Calculated properties

Crystal, Space group, System, experiment, Theory, Result
Ag₂CuO₄Pt, "P2/m, No. 10", -, -, r2SCAN+U, largest sphere-integrated spin magnetic moment 0.61 μ_B
SrBiO(BO3), P21/c, -, -, DFT-r2SCAN, mean Bader effective charge Q_B of Sr 1.65 e; mean Bader effective charge Q_B of Bi 1.94 e; mean Bader effective charge Q_B of B 2.39 e; mean Bader effective charge Q_B of O -1.49 e
Ag₄LaMg₆, "P6̄m2, No. 187", -, -, DFT-r2SCAN, G-modulus 20.3 GPa; Young's modulus 54.5 GPa; Poisson's ratio ν 0.34; calculated density 5.00 g/cm3; bulk modulus −V(∂P/∂V) 56.4 GPa; universal anisotropy index A^U 0.54
Ir₂SnU₂, "P4/mbm, No. 127", 193Ir Mössbauer spectroscopy, -, DFT-r2SCAN, isomer shift (IS) at the Ir site relative to Ir metal 2.29 mm/s
C₄H₃N₃O₄, "P2₁/c, No. 14", -, -, r2SCAN+rVV10, computed bandgap energy 2.90 eV
cubic perovskite lanthanum aluminum oxide, -, -, "LaAlO3 (R-3c): band gap 5.6 eV (single crystal, optical measurement); LaAlO3 (perovskite, R-3c): band gap 5.6 eV", DFT-HSE06, computed smallest direct gap 5.02 eV; computed E_g^SOC 4.85 eV
AuN₂Ti₄Zn, "P6̄m2, No. 187", -, -, DFT-r2SCAN, width of the hyperbolic region 0.00 eV; avg. Im ε_inter for λ from 800 to 2500 nm 44
PtSe₄Y₆, "Cmcm, No. 63", -, -, DFT-r2SCAN, mean Bader effective charge Q_B of Y 1.59 e; mean Bader effective charge Q_B of Pt -3.04 e; mean Bader effective charge Q_B of Se -1.63 e